* Ta2W [I4/mmm]: r2SCAN volume 17.2 Å³ per atom
* SrAu2F8 [I422]: r2SCAN volume 16.5 Å³ per atom
* Co1 La1 Zn2 [Cmcm, No. 63]: PBE volume 18.6 Å³ per atom
* B1 Gd1 Ni3 [Pm3̄m, No. 221]: r2SCAN volume 12.9 Å³ per atom
* Ag1 B1 S4 Zn2 [P4̄2m, No. 111]: r2SCANh volume 18.0 Å³ per atom
* FeF₃ (iron(III) fluoride) [R3̄, No. 148]: r2SCAN+U volume 14.1 Å³ per atom; vs lab value: FeF3 (R-3c): volume = 12.98 Å³/atom (diffraction)
* MnO (manganese(II) oxide) [Pmmn, No. 59]: r2SCAN+U volume 14.2 Å³ per atom; vs lab value: MnO (Fm-3m): volume = 10.99 Å³/atom (diffraction)
* Cd2 Fe3 Li3 S8 [Cc, No. 9]: r2SCAN+rVV10 volume 20.9 Å³ per atom
* In₂Te₃ (indium(III) telluride) [Pnnm, No. 58]: r2SCAN+rVV10 volume 36.3 Å³ per atom; vs lab value: In2Te3 (F-43m): volume = 35.18 Å³/atom (diffraction)
* BaFe₂O₄ (barium monoferrite) [C2, No. 5]: PBE volume 16.3 Å³ per atom; vs lab value: BaFe2O4 (Cmc21): volume = 15.47 Å³/atom (diffraction)
* Ce1 Ru2 Si2 [I4/mmm, No. 139]: r2SCAN volume 17.1 Å³ per atom; vs lab value: volume = 17.15 Å³/atom (diffraction)
* Mn1 Nb3 [Pm3̄n, No. 223]: PBE volume 16.7 Å³ per atom